Calculated properties

crystal	space group	system	functional	remark	highest zone-center phonon frequency [cm⁻¹]	expt.
ScRbS2	R-3m, rhombohedral	-	LDA	without LO-TO splitting	339	-
AuLaBaTe3	Cmcm, orthorhombic	-	PBEsol	without LO-TO splitting	144	-
BaSrAgBi	F-43m	+1.5% biaxial strain in the (111) plane	HSE06	without LO-TO splitting	98	-
Zr3HfN4	Pm-3m, cubic	-	PBEsol	without LO-TO splitting	509	-
Ga2Ru	Fddd, orthorhombic	at 4.5 GPa	HSE06	without LO-TO splitting	307	-
Cd2MgS3	P-3m1, trigonal	-	r2SCAN+D3(BJ)	without LO-TO splitting	330	-
InZnZrHf	I4/mmm, tetragonal	at 10 GPa	r2SCAN	without LO-TO splitting	232	-
chalcopyrite-type ZnGeP2	-	(110) biaxial strain, ε = -1%	HSE06	without LO-TO splitting	409	unstrained ZnGeP2 (I-42d): highest zone-centre phonon = 399 cm⁻¹ (optical phonon spectroscopy)
Al2Ag2La	I4/mmm, tetragonal	+3% strain applied along the [110] axis	PBEsol	without LO-TO splitting	346	-
AlGeTe3	P-31m, trigonal	-	optPBE-vdW	without LO-TO splitting	275	-
Zr3AgZn2	P4/mmm	+0.8% biaxial strain in the (001) plane	PET-MAD-S 1.6 (machine-learned potential)	without LO-TO splitting	185	-
ZnAuZr2	Pmmm, orthorhombic	-	HSE06	without LO-TO splitting	211	-
Ag3Na3Sb2	R-3m, rhombohedral	+1% strain applied along the [0001] axis	MACE-MPA-0 (machine-learned potential)	without LO-TO splitting	194	-
NiSc2Mg2	I4/mmm, tetragonal	biaxially strained by +2% in the (001) plane, cell otherwise fixed	r2SCAN	without LO-TO splitting	270	-
B3AlSb3As	Amm2, orthorhombic	at 1.5 GPa	LDA	without LO-TO splitting	616	-
Cu2GeS2Se	Imm2, orthorhombic	-	r2SCAN	without LO-TO splitting	386	-
GaAgZnTe3	Cm, monoclinic	-	r2SCAN	without LO-TO splitting	217	-
Ge5Si3	R3m	-	PBEsol	without LO-TO splitting	400	-
Sb2SO6	C2/c	-	PBEsol	without LO-TO splitting	1128	-
MgSc3O	Pm-3m, cubic	-	LDA	without LO-TO splitting	450	-
GaAl3BAs5	R3m	+1.5% biaxial strain in the (0001) plane, other dimensions held	r2SCAN	without LO-TO splitting	623	-
ThCr2Si2-type SrCo2Si2	I4/mmm	+0.5% biaxial strain in the (001) plane	r2SCAN	without LO-TO splitting	396	-
Be4MgS2Se3	Imm2, orthorhombic	-	PBEsol	without LO-TO splitting	602	-
Zn2AgCuRb2Se4	C2/m, monoclinic	-2.4% strain applied along the [100] axis	r2SCAN+D3(BJ)-ATM	without LO-TO splitting	316	-
SnIn2AgAu2	P-4m2, tetragonal	(001) biaxial strain, ε = -0.75%	r2SCAN	without LO-TO splitting	150	-
Ba3HfZr2O9	P-3m1	-	HSE06	without LO-TO splitting	795	-
Ga4InP2As3	R3m, rhombohedral	-	PET-OMAD-S (machine-learned potential)	without LO-TO splitting	360	-
Ga3AsSb2	Imm2	-	r2SCAN	without LO-TO splitting	254	-
SbSO	I4/mmm, tetragonal	-1% strain applied along the [110] axis	r2SCAN	without LO-TO splitting	522	-
In4P3Sb	R3m, rhombohedral	-	HSE06	without LO-TO splitting	329	-
RuMoVTa	P4mm, tetragonal	-	MACE-MPA-0 (machine-learned potential)	without LO-TO splitting	286	-
AlGa2N3	P3m1, trigonal	at 20 GPa	PBEsol	without LO-TO splitting	830	-